Formula; Space group; Case; Functional; Remark; Volume per atom [Å³ per atom]; experimental value
InGaAlSb3; Cm; -; DFT-LDA; -; 30; -
GaAl3As4; P-3m1; -; DFT (PBEsol); -; 18; -
WMoSn; I4/mmm; -; AM05; -; 18; -
tetragonal Cs₄TlCl₅; I4, No. 79; +2.4% [100] uniaxial strain; r2SCAN meta-GGA; -; 41; -
tetragonal YScIn₂N₄; I4/mmm, No. 139; at a pressure of 8 GPa; PET-OMat-S+D3(BJ) (machine-learned potential); -; 12; -
NiPd3Si8; Pm-3m; -; r2SCAN meta-GGA; -; 15; -
rhombohedral Pd₂CuSn₄; R-3m, No. 166; at a pressure of 4 GPa; BEEF-vdW; -; 21; -
orthorhombic Ir₆Cu₃MgZn₂; Cmm2, No. 35; -; r2SCAN meta-GGA; -; 14; -
anatase TiO₂; I4₁/amd, No. 141; -; BEEF-vdW; -; 12; volume = 11.17 Å³/atom (diffraction)
cubic K₂LiTlCl₆; Fm-3m, No. 225; -; r2SCAN meta-GGA; -; 27; -
cubic HfVF₆; Fm-3m, No. 225; -; r2SCAN meta-GGA; -; 17; volume = 16.25 Å³/atom (diffraction)
SnGe4; Imma; +2.4% biaxial strain in the (100) plane; r2SCAN+rVV10; -; 26; -
LiMg2AlSe4; I-4; -; optB88-vdW; -; 25; -
Ag3AlGa2O6; C2/m; -; HSE06 hybrid DFT; -; 12; -
monoclinic Sr₂Mg₂Zn₂Si₃Ge; C2, No. 5; -; DFT (PBEsol); -; 20; -
tetragonal BeCuAuSiSe₄; I-4, No. 82; -; r2SCAN meta-GGA; -; 21; -
tetragonal TiCo₄Cu₃; I4/mmm, No. 139; -; r2SCAN meta-GGA; doubtful; 12; -
Ba5Se4Te; Immm; -; DFT (PBEsol); -; 36; -
orthorhombic Ta₅Sn; Cmmm, No. 65; -; MACE-MPA-0 (machine-learned potential); -; 19; -
monoclinic ZrPtS₃Se; Cm, No. 8; -; BEEF-vdW; doubtful: it relaxed to a cell whose proportions differ from the given one's by over 8%; 24; -
low cristobalite (SiO₂); -; -; DFT (PBEsol); -; 15; volume = 14.40 Å³/atom (338 K, diffraction)
double perovskite Ba₂ScNbO₆; Fm-3m, No. 225; at a pressure of 16 GPa; PET-OMat-S (machine-learned potential); -; 13; -
monoclinic Sr₃CaO₈; P2, No. 3; -; DFT (PBEsol); -; 14; -
CuAg2SnTe4; I-42m; -; r2SCAN+rVV10; -; 30; -
TaCuSi2; P4/nmm; -; MS-B86bl; -; 14; -
rhombohedral HgHfF₆; R-3, No. 148; -; AM05; doubtful: it relaxed to a cell whose proportions differ from the given one's by over 8%; 15; -
cubic TiGeO₄; F-43m, No. 216; -; DFT-LDA; -; 22; -
tetragonal LiHg₂BSe₄; I-4, No. 82; under biaxial strain of -3% in the (001) plane; PBE0; -; 22; -
SrMg2H6; P4/mmm; at 12 GPa; HSE06 hybrid DFT; -; 10; -
cubic ZrAgAu₄; F-43m, No. 216; -; vdW-DF3-opt2; -; 19; -
orthorhombic KRb₃Br₄F₄; Amm2, No. 38; -; DFT (PBEsol); -; 26; -
CrAl2ScN; P4/mmm; -; DFT (PBEsol); -; 14; -